First-principles data

SrY2Te4 in P2/m, neutral Sr vacancy, 28-atom cell, from the pure elements by SCAN (remark: doubtful: it includes the strain energy of another functional's geometry) -> ΔEf 5.36 eV
lanthanum gold silicide LaAu6Si2 in P4/mmm, #123, germanium at the silicon position (GeSi), 1 out of 8 by r2SCAN+rVV10 -> DOS near EF (about ±0.4 eV) 0.332 states/eV per atom
zirconium tantalum aluminum carbide Zr3Ta2AlC2 in P3m1, #156, (11-20) surface plane, 7.9 Å slab by r2SCAN+SOC (remark: doubtful: it includes the strain energy of another functional's geometry) -> surface energy 2.33 J/m²
Lu2Ni2In in P4/mbm, Hg substituting for In, 1 in 6 by hybrid DFT (HSE06) -> DOS near EF (about ±0.4 eV) 0.438 states/eV per atom
yttrium scandium indium nitride Y2Sc3InN6 in P2/m, #10 by MS2 -> calculated widest gap in the density of states around EF 0.851 eV, calculated energy of the lowest unoccupied state relative to the highest occupied state 0.851 eV
intermetallic NiCu3 in P4/mmm, #123, (110) surface plane, 3.5 Å slab by DFT (PBEsol) -> calculated energy gap 0.00 eV; vs experiment: bulk Cu0.75Ni0.25 (alloy, Fm-3m): band gap 0 eV (metallic, no gap)
TlHgInBr3Cl3 in P1, #1 by DFT (r2SCAN) -> direction-averaged hole mass mh (harmonic mean) 1.073 m_0, GH 4.69 GPa, Hill-averaged Young's modulus 12.66 GPa, E_mix (ref. TlHgInCl6 and TlHgInBr6, both P312) -4.726 meV atom⁻¹, Hill-averaged Poisson ratio 0.351, transverse acoustic velocity vT in polycrystalline form 0.987 km/s
barium platinum palladium bromide Ba4PtPdBr2 in P2/m, #10, neutral missing palladium atom (VPd), supercell size: 32 atoms by DFT (r2SCAN) -> mean radial shift ⟨Δr⟩ of the defect's first neighbours (negative if inward) 0.072 Å, maximum host-atom displacement Δr_max 0.077 Å
GeBiSbTe4 in C2/m, #12, atomically thin sheet, 2 layers thick by rev-vdW-DF2 (remark: doubtful: two programs disagree under rev-vdW-DF2) -> cleavage energy Ecl 0.34 J/m²
HfZrS2Se2 in Pm, #6, atomically thin sheet, 2 layers thick by r2SCAN+D3(BJ) -> calculated energy gap 1.00 eV
intermetallic Ta2Fe3Ga in P6_3/mmc, #194, (10-10) surface plane, 8.3 Å slab by SevenNet-l3i5 (machine-learned potential) -> surface energy 2.22 J/m²
intermetallic NbW, (111) slab, thickness ≈ 7 Å by hybrid DFT (HSE06) -> calculated energy gap 0.00 eV
rubidium thallium iodide RbTl3I4 in Cmmm, #65, neutral interstitial hydrogen (H(i)), supercell size: 32 atoms by DFT (PBEsol) -> maximum host-atom displacement Δr_max 0.236 Å
barium aluminum telluride BaAl2Te4 in P4/nbm, #125 by MACE-MPA-0 (machine-learned potential) -> atomic volume 37.2 Å^3/atom; vs experiment: volume 34.77 Å³/atom (diffraction)
Fe8Au in C2/m by DFT (PBEsol) -> atomic volume 11.9 Å^3/atom
Ca4N2ClI in R-3m, #166, carbon at the nitrogen position (CN), 1 out of 8 by PBEsol+D3 (remark: doubtful: it includes the strain energy of another functional's geometry) -> substitutional energy 4.66 eV
EuRu2P2 in I4/mmm, neutral B interstitial, 25-atom cell, from the pure elements by hybrid DFT (HSE06) (remark: doubtful: it includes the strain energy of another functional's geometry) -> ΔEf 2.73 eV
intermetallic AuZn2Ga, (110) slab, thickness ≈ 7 Å by DFT (PBEsol) -> DOS near EF (about ±0.2 eV) 0.269 states/eV per atom
ScZrPSe in R3m, #160 by DFT (r2SCAN) -> cell parameter a 3.723 Å, unit-cell edge length c 19.70 Å, density ρ 5.183 g/cm^3, average nearest-neighbor distance 2.637 Å, separation of the closest pair of atoms 2.572 Å
zinc indium fluoride ZnInF6 in R-3, #148, (11-20) surface plane, 5.3 Å slab by DFT (PBEsol) -> calculated energy gap 0.00 eV
HfZrS2Te2, antimony at the tellurium position (SbTe) in a sheet, x_Sb = 25% by rev-vdW-DF2 (remark: doubtful) -> work function 5.54 eV
intermetallic LaPdGaAl in R3m, #160, thallium at the gallium position (TlGa), 1 out of 8 by hybrid DFT (HSE06) -> DOS near EF (about ±0.4 eV) 0.512 states/eV per atom
HfNi2Cu in I4/mmm by DFT (PBEsol) -> atomic volume 12.9 Å^3/atom
intermetallic MoNi3 in P6_3/mmc, #194, cobalt at the molybdenum position (CoMo), 1 out of 6 by DFT (r2SCAN) -> cell parameter a 5.011 Å, unit-cell edge length c 4.201 Å, average distance from the impurity site to the 12 nearest atoms 2.525 Å, relative change in mean atomic volume -1.390 %